Computed values

- AlCu (space group Pm-3m): MACE-MPA-0 (machine-learned potential) E_form -0.2 eV atom⁻¹; vs experimental value: AlCu (η2, C2/m): formation enthalpy = -39.9 kJ/mol
- NbTiO4 (space group P4/mmm): DFT (PBEsol) magnetic moment per atom 0.2 μ_B/atom
- Co2Si (space group P6_3/mmc): r2SCAN meta-GGA mean atomic volume 10 Å3/atom; vs experimental value: Co2Si (Pnma): volume = 10.89 Å³/atom (diffraction)
- SrTiO3 (space group R3m): DFT (PBEsol) lattice parameter along the a axis 5.515 angstrom, c-axis length 6.757 angstrom, volumetric mass density 5.136 g/cm3, average nearest-neighbor distance ⟨dNN⟩ 2.082 angstrom, min. NN distance for Ti 1.922 angstrom; vs experimental value: SrTiO3 (isometric, Pm-3m): density = 5.13 g/cm³ (single crystal)
- Hf2W3N5 (space group I4/mmm): DFT-LDA E_form -1.2 eV atom⁻¹
- GaAlN2 (space group P4/mmm): GW (G₀W₀@PBE) theoretical Eg^dir 2.905 eV
- W3NbSSe7 (space group P3m1): PBE+D3(BJ) E_form -0.7 eV atom⁻¹
- β-HfNCl: optB88-vdW mean atomic volume 17 Å3/atom
- WMoSe2Te2 (space group P3m1), +3% biaxial strain in the (0001) plane: rev-vdW-DF2 lattice strain perpendicular to the (0001) planes -1.368 %
- HfSnGeSi3N8 (space group Pm), at 3 GPa: DFT (PBE) d_max from N to its first coordination shell 2.064 angstrom, change in cell volume -2.207 %
- YZn5 (space group P6/mmm): DFT (PBEsol) density of states within about 0.2 eV of the Fermi energy 0.317 states/eV per atom, orientationally averaged unscreened plasma frequency 5.076 eV, in-plane Drude plasma frequency 4.766 eV, Drude ħω_p (c-axis component) 5.644 eV, product of resistivity and electron mean free path, averaged over directions 14.22 10⁻¹⁶ Ω m², bulk resistivity × MFP, basal plane 15.21 10⁻¹⁶ Ω m²
- NiCu (space group P-6m2), -3% biaxial strain in the (0001) plane: DFT (PBEsol) (remark: doubtful) mean atomic volume 10 Å3/atom
- L10 NiFe, -3% biaxial strain in the (001) plane: EAM (force field) E_strained − E_unstrained 12.92 meV/atom, average in-plane stress (tensile positive) -7.407 GPa
- MgBeZn2S4 (space group R3m), -2.4% uniaxial strain along [1-100]: DFT (PBEsol) effective mass of electrons 0.22 m₀
- Na2MgSe2 (space group Ibam): PBE0@PBE theoretical Eg 3.7 eV
- BaMnPBi (space group I4/mmm): DFT (PBE) lowest zone-center optical phonon frequency (negative if imaginary) 36.55 cm⁻¹
- AlGa3SbP3 (space group R3m): DFT (PBEsol) orientationally averaged effective hole mass (harmonic average) 0.178 m₀, Voigt–Reuss–Hill shear modulus 43.67 GPa, isotropic Young's modulus in the Voigt–Reuss–Hill (VRH) scheme 109.5 GPa, stiffness matrix element C11 140.5 GPa, stiffness matrix element C12 46.56 GPa
- NbSe2F (space group Amm2), at 6 GPa: DFT (PBE) mean atomic volume 25 Å3/atom
- GaAlSb2 (space group P-4m2), -3% biaxial strain in the (001) plane, other dimensions held: RPBE theoretical Eg 0.6 eV
- Ag2InAlSe4 (space group Aem2): PBE+D3(BJ) theoretical Eg 0.0 eV
- Mo2SSe2Te (space group Pm), -1% uniaxial strain along [010]: r2SCAN+D3(BJ) theoretical Eg 0.8 eV
- TiWTe8 (space group P422): WC E_form -0.2 eV atom⁻¹
- CdZnS2 (space group P-4m2), at 1.5 GPa: DFT (PBEsol) (remark: without LO-TO splitting) top zone-centre optical mode 315 cm⁻¹
- SiO2 (space group Pccn), +1% biaxial strain in the (100) plane: r2SCAN meta-GGA E_strained − E_unstrained 1.603 meV/atom, average in-plane stress (tensile positive) 2.123 GPa
- AlTaO4 (space group P-4m2): HSE06@PBE theoretical Eg^dir 4.939 eV
- YAlO3 (space group I4/mcm): r2SCAN meta-GGA theoretical Eg^dir 4.244 eV
- Sn2SSe (space group P4/mmm), -0.8% uniaxial strain along [100]: DFT (PBEsol) theoretical Eg 0.0 eV
- Au5HI4 (space group I4/mmm): DFT-LDA (remark: doubtful: it includes the strain energy of another functional's geometry) E_form -0.1 eV atom⁻¹
- SnGeO4 (space group Cmmm): PBE0@PBE theoretical Eg^dir 3.156 eV
- RuBi2FeO6 (space group R3): PET-OMat-S (machine-learned potential) (remark: without LO-TO splitting) top zone-centre optical mode 605 cm⁻¹
- NbMoPt6 (space group P-6m2), +2% uniaxial strain along [0001], other dimensions held: rev-vdW-DF2 density of states within about 0.2 eV of the Fermi energy 0.596 states/eV per atom, E_strained − E_unstrained 8.102 meV/atom, uniaxial stress (+ tensile, − compressive) 8.130 GPa
- Pt3IrSi4 (space group Pm), +3% biaxial strain in the (001) plane: DFT (PBE) mean atomic volume 16 Å3/atom